Computed values

formula, space group, case, functional, remark, calculated bandgap energy [eV], observed
MnFe2Ni, P3m1, -, PBE, doubtful, 0.00, -
rock-salt lead monosulfide, -, -, HSE06, -, 0.93, "band gap = 0.41 eV (powder, diffuse reflectance)"
TiHfN2, "P4/mmm, #123", "+1% biaxial strain in (100), no Poisson relaxation", PBEsol, -, 0.00, -
ditantalum pentoxide, "C2/m, #12", -, PBE0, -, 5.40, Ta2O5 (orthorhombic): band gap = 4.1 eV
Nb2LiRbO6, "R3, #146", -, HSE06@PBE, -, 5.95, -
NbTi2HfSi8, "Amm2, #38", +3% (001) biaxial strain, r2SCAN+rVV10, -, 0.00, -
Pb2CdBr6, P3m1, -, PBE0@PBE, -, 3.85, -
MoW3O12, "P4, #75", -, PBEsol, -, 0.66, -
SnSi4C3Ge2, "R3m, #160", pressure: 1.5 GPa, GFN1-xTB (tight binding), -, 0.00, -
IrRh, Pmmm, -1% uniaxial strain along [001], LAK, -, 0.00, -
silver chromium disulfide, "R3m, #160", "+2% biaxial strain in (0001), no Poisson relaxation", HSEsol, -, 1.80, -
MoTi3Si4, "Pmmm, #47", -1.5% (010) biaxial strain, PBEsol, -, 0.00, -
AlGaPSb, "R3m, #160", -, GW (G0W0 from PBE), -, 0.95, -
Ag5InSnSb, Pmm2, +3% biaxial strain in the (001) plane, SCAN, -, 0.00, -
AlScLa2O6, "Fm-3m, #225", -, PBE, -, 3.20, -
GaInN2, "Cm, #8", "ε_[010] = -1.5%, uniaxial", GLLB-SC, -, 0.98, "In0.5Ga0.5N (alloy, wurtzite, P63mc): band gap = 1.75 eV (film, 295 K, optical absorption)"